Calculations on In2Se3 (Cc) with DFT-HSE06 yield a calculated direct gap E$_{g}$^dir of 1.48 eV and a calculated band gap with SOC of 1.42 eV. Experimentally, In2Se3 (alpha, 3R rhombohedral, R3m) has a band gap of 1.42 eV (single crystal, UV-vis absorption). Experimentally, In2Se3 (phase not stated) has a smallest direct gap of 1.42 eV (direct).
With DFT-r2SCAN, we obtain for Sr$_{3}$LaBiSe$_{3}$ (I$\bar{4}$3m, #217) a ΔH$_{f}$ of -2.06 eV atom⁻¹.
With DFT-r2SCAN, we obtain for a neutral O vacancy (VO) in Pb$_{2}$Ru$_{2}$O$_{7}$ (Fd$\bar{3}$m, #227) (O-rich conditions) a defect formation energy of -1.25 eV.
Calculations on ZnGa$_{2}$SnN$_{4}$ (Pmn2$_{1}$, #31) with r2SCAN+rVV10 yield a ΔH$_{f}$ of -0.42 eV atom⁻¹.